Simulation summary

Measurements on unstrained GeO2 (P42/mnm) find a volume of 9.26 Å³/atom (diffraction). rigid-ion Morse (force field) predicts that ideal beta-cristobalite germanium(IV) oxide (-2% isotropic strain within the (110) plane) has a volume per atom of 20 Å^3/atom.